compound, space group, system, theory, result, measured
AgP2, P21/c, -1% biaxial strain in the (100) plane, r2SCAN meta-GGA, lattice constant a 6.262 Å; lattice constant b 5.034 Å; lattice constant c 7.765 Å; density 5.025 g/cm³; mean distance to the nearest neighbour 2.291 Å; shortest distance from P to its first shell of neighbours 2.191 Å, "AgP2 (P21/c): a = 6.217, b = 5.059, c = 7.806 Å (on the paper's own axes); unstrained AgP2 (P21/c): density = 5.01 g/cm³"
K2NiF4-type Ba2ZrO4, -, P = 6 GPa, r2SCAN meta-GGA, lattice constant a 4.134 Å; lattice constant c 13.26 Å; density 6.301 g/cm³; mean distance to the nearest neighbour 2.219 Å; shortest distance from Zr to its first shell of neighbours 2.067 Å; longest distance from Zr to its first shell of neighbours 2.106 Å, "Ba2ZrO4 (I4/mmm) at ambient pressure: a = 4.205, c = 13.587 Å (diffraction)"
stannite Cu2HgSiTe4, "I-42m, tetragonal", -, r2SCAN meta-GGA, lattice constant a 6.152 Å; lattice constant c 11.84 Å; density 6.417 g/cm³; mean distance to the nearest neighbour 2.596 Å, "a = 6.092, c = 11.831 Å (tetragonal), density = 6.5416 g/cm³ (tetragonal, calculated from X-ray cell)"
orthorhombic ordered RhCd0.5Zn1.5, "Cmmm, orthorhombic", -, r2SCAN meta-GGA, lattice constant a 4.065 Å; lattice constant b 12.11 Å; lattice constant c 3.520 Å; density 9.860 g/cm³; mean distance to the nearest neighbour 2.622 Å, -
wolframite-type ScNbO4, P2/c, -, HSE06 hybrid DFT, lattice constant a 4.807 Å; lattice constant b 5.678 Å; lattice constant c 5.082 Å; density 4.834 g/cm³; mean distance to the nearest neighbour 1.935 Å; β of the conventional cell 91.17 °, -
Hf2CSn, R3m, -, r2SCAN meta-GGA, lattice constant a 3.317 Å; lattice constant c 21.85 Å; density 11.67 g/cm³; mean distance to the nearest neighbour 2.472 Å, Hf2CSn (P63/mmc): density = 11.8 g/cm³ (theoretical density from lattice parameters)
orthorhombic Hf3ZrTi2Au3Cu3, "Cmm2, orthorhombic", "ε_[001] = +2.4%, uniaxial", r2SCAN meta-GGA, lattice constant a 4.674 Å; lattice constant b 14.02 Å; lattice constant c 6.366 Å; density 11.97 g/cm³; mean distance to the nearest neighbour 2.738 Å; shortest distance from Hf to its first shell of neighbours 2.751 Å, -
2H-molybdenum(IV) telluride, "P63/mmc, hexagonal", "ε_[0001] = +1%, uniaxial", r2SCAN+rVV10, lattice constant a 3.540 Å; lattice constant c 14.31 Å; density 7.507 g/cm³; mean distance to the nearest neighbour 2.721 Å; shortest distance from Te to its first shell of neighbours 2.721 Å; longest distance from Te to its first shell of neighbours 2.721 Å, "unstrained MoTe2 (2H, P63/mmc): a = 3.518, c = 13.974 Å (literature diffraction data); unstrained MoTe2 (hexagonal, P63/mmc): density = 7.7 g/cm³ (298 K)"
monoclinic silver arsenide (Ag3As11), "Cm, monoclinic", -2% biaxial strain parallel to (001), HSE06 hybrid DFT, lattice constant a 13.93 Å; lattice constant b 7.998 Å; lattice constant c 7.116 Å; density 5.534 g/cm³; mean distance to the nearest neighbour 2.459 Å; shortest distance from Ag to its first shell of neighbours 2.569 Å, -
cubic intermetallic ScNi, "Pm-3m, cubic", -, r2SCAN meta-GGA, lattice constant a 3.147 Å; density 5.523 g/cm³; mean distance to the nearest neighbour 2.725 Å, a = 3.171 Å (diffraction)
tetragonal ordered AlP0.25As0.75, "P-4m2, tetragonal", -, r2SCAN meta-GGA, lattice constant a 3.978 Å; lattice constant c 11.24 Å; density 3.394 g/cm³; mean distance to the nearest neighbour 2.429 Å; shortest distance from As to its first shell of neighbours 2.449 Å; longest distance from As to its first shell of neighbours 2.450 Å, -
cubic intermetallic Pt3Al, "Pm-3m, cubic", "ε_[111] = -0.75%, uniaxial", r2SCAN meta-GGA, lattice constant a 3.885 Å; density 17.33 g/cm³; mean distance to the nearest neighbour 2.738 Å; shortest distance from Pt to its first shell of neighbours 2.738 Å; longest distance from Pt to its first shell of neighbours 2.756 Å; mean transverse strain 0.222 %, "unstrained Pt3Al (Cu3Au type, Pm-3m): a = 3.876 Å; unstrained Pt3Al (phase not stated): density = 17.453 g/cm³ (X-ray)"
rhombohedral magnesium indium gallium oxide (MgInGaO4), "R3m, rhombohedral", -2% biaxial strain parallel to (0001), r2SCAN meta-GGA, lattice constant a 3.276 Å; lattice constant c 25.77 Å; density 5.676 g/cm³; mean distance to the nearest neighbour 1.972 Å; shortest distance from O to its first shell of neighbours 1.892 Å; longest distance from O to its first shell of neighbours 2.176 Å, -
monoclinic Ga2Al2NP3, "C2, monoclinic", -, HSE06 hybrid DFT, lattice constant a 11.55 Å; lattice constant b 5.210 Å; lattice constant c 5.218 Å; density 3.557 g/cm³; mean distance to the nearest neighbour 2.110 Å; β of the conventional cell 116.7 °, -
rhombohedral GaS (gallium monosulfide), "R-3m, rhombohedral", "ε_[0001] = -1%, uniaxial", r2SCAN+D3(BJ), lattice constant a 3.588 Å; lattice constant c 22.94 Å; density 3.964 g/cm³; mean distance to the nearest neighbour 2.328 Å; shortest distance from S to its first shell of neighbours 2.328 Å; longest distance from S to its first shell of neighbours 2.328 Å, "unstrained GaS (3-layer polytype, R-3m): a = 3.605, c = 23.45 Å (powder X-ray diffraction); unstrained GaS (hexagonal, P63/mmc): density = 3.75 g/cm³"
SrNbO3, I4/mcm, -, r2SCAN meta-GGA, lattice constant a 5.683 Å; lattice constant c 8.109 Å; density 5.795 g/cm³; mean distance to the nearest neighbour 2.158 Å; shortest distance from Nb to another atom 2.024 Å, -